Computed values

1. cubic strontium fluoride: DFT-PBEsol volume per atom 16.0 Å³/atom; vs measured: volume 16.26 Å³/atom (diffraction)
2. intermetallic Mg2Au3Zn (R-3m, #166): DFT-r2SCAN (remark: doubtful: it includes the strain energy of another functional's geometry) ΔH_f -0.38 eV atom⁻¹